Q: What does DFT (r2SCAN) give for a Cd<sub>Ir</sub> center in L12 NbIr<sub>3</sub> (substituted fraction x = 1/24)?
A: The cell parameter a is 3.912 angstrom, the average distance from the dopant site to its 12 nearest neighbors is 2.819 angstrom and the atomic volume change ΔΩ/Ω<sub>0</sub> is 0.987 %.

Task: estimate the DFT-PBEsol result for Zr2Ir3PtSi4 (P-4m2).
Answer: mean density of states in a window of roughly ±0.4 eV centred on E<sub>F</sub> 0.388 states/eV per atom

Q: What does PET-MAD-S 1.6 (machine-learned potential) give for AlIn<sub>3</sub>SbTe<sub>3</sub> (#71)?
A: The Hill-averaged shear modulus G<sub>H</sub> is 25.16 GPa, the isotropic Young's modulus in the Voigt–Reuss–Hill (VRH) scheme is 64.01 GPa, the Γ-point frequency of the computational cell's topmost phonon branch is 208.4 cm⁻¹, the Poisson's ratio (Hill) is 0.272, the aggregate compressional wave velocity V<sub>P</sub> is 3.531 km s⁻¹ and the isotropic aggregate V<sub>S</sub> is 1.976 km s⁻¹.

Q: What does hybrid DFT (HSE06) give for a neutral v<sub>N</sub> center (next to 4 Ga) in ordered Ga<sub>0.4</sub>Al<sub>0.6</sub>N (#119) (50 atoms/cell)?
A: The theoretical largest energy gap near the Fermi level is 2.156 eV, the theoretical ε(lowest unoccupied) − ε(highest occupied) is 1.111 eV, the net spin magnetization integrated over the cell is 1 μ_B and the highest spin magnetic moment among all atomic sites is 0.040 μ_B.
Experiment gives Ga0.4Al0.6N (alloy, P63mc) a band gap of 5.0 eV (film, 10 K, band-edge photoluminescence peak).

Q: What does MACE-MPA-0 (machine-learned potential) give for AgCu2 (P3112)?
A: The bulk modulus B is 112 GPa.

Q: What does hybrid DFT (HSE06) give for the (100) La<sub>4</sub>CoTe<sub>2</sub> surface (#139) (d<sub>slab</sub> = 12.1 Å)?
A: The mean density of states in a window of roughly ±0.2 eV centred on E<sub>F</sub> is 0.762 states/eV per atom.

Q: What does WC give for a neutral v<sub>Au</sub> center (12-fold site) in MgAu<sub>6</sub> (#123) (28 atoms/cell)?
A: The mean density of states in a window of roughly ±0.4 eV centred on E<sub>F</sub> is 0.286 states/eV per atom.

Task: estimate the r2SCAN+D3(BJ)+SOC result for a Se<sub>P</sub> center in Cu<sub>2</sub>PS<sub>4</sub> (#121) (substituted fraction x = 1/8) (remark: doubtful: it includes the strain energy of another functional's geometry).
Answer: substitution energy E<sub>sub</sub> 2.6 eV

Q: What does hybrid DFT (HSE06) give for the (010) Ba<sub>2</sub>GeNAs surface (#11) (d<sub>slab</sub> = 10.4 Å)?
A: The theoretical minimum direct band gap is 0.702 eV.

Q: What does hybrid DFT (HSE06) give for the (100) surface of KHSe3 (P-1) (18.9 Å film)?
A: The theoretical E<sub>gap</sub> is 1.8 eV.

Task: estimate the DFT (r2SCAN) result for In<sub>5</sub>GaP<sub>4</sub>Sb<sub>2</sub> (#21).
Answer: cell parameter a 6.044 angstrom, lattice parameter b 18.13 angstrom and c-axis lattice parameter 6.042 angstrom

Task: estimate the DFT-PBEsol result for a neutral Si<sub>Rh</sub> center (11-fold site) in NbRh<sub>5</sub>Si (#123) (28-atom supercell, referenced to the pure elements).
Answer: formation energy E<sub>f</sub> -0.5 eV